Crystal	Space group	System	Functional	Result	expt.
Sr2ZnGe2OSe6	P-42_1m	-	r2SCAN+rVV10	modulus of elasticity in shear 21 GPa; Young's modulus E 55 GPa	-
SiO2	C2	-	r2SCAN+rVV10, with faces that a learned potential relaxed and DFT didn't	E_f (5 nm NP, from slabs relaxed by MLIP, not DFT) -2.769 eV atom⁻¹	-
cadmium zinc phosphide (CdZn7P16)	C2	-	HSE06	bandgap calculated with spin–orbit coupling (SOC) 1.96 eV	-
titanium niobium tungsten carbide (Ti2NbWC4)	I-4m2	-	r2SCAN	calculated density 8.38 g cm⁻³; energy relative to competing phases 49 meV atom⁻¹; E_coh per atom 7.46 eV atom⁻¹; N(EF) 0.29 per eV per atom	-
zinc-blende GaN	F-43m	-	HSE06+D3	volume per atom 11.1 A^3/atom	GaN (P63mc): volume = 11.52 Å³/atom (diffraction)
barium indium telluride (BaIn2Te2)	R-3m	-	optB86b-vdW	net magnetization 0.00 μ_B/atom	-
lanthanum neodymium oxide (La5Nd3O12)	P3m1	(0001) surface plane	r2SCAN	surface energy per unit area 0.87 J/m2	-
zirconium arsenide (Zr3As)	P4_2/n	(310) surface plane	r2SCAN	work function Φ 3.27 eV	-
L12 Ni3Pt (110) surface	-	-	r2SCAN	surface energy per unit area 2.26 J/m2	-
lutetium nickel arsenide (LuNiAs)	F-43m	-	HSE06	calculated band gap 0.69 eV	-
Co2TaGa	Fm-3m	-	r2SCAN	volume per atom 12.9 A^3/atom	volume = 12.99 Å³/atom (diffraction)
Zr2VW2ReO16	P-1	-	r2SCAN+rVV10	volume per atom 12.5 A^3/atom	-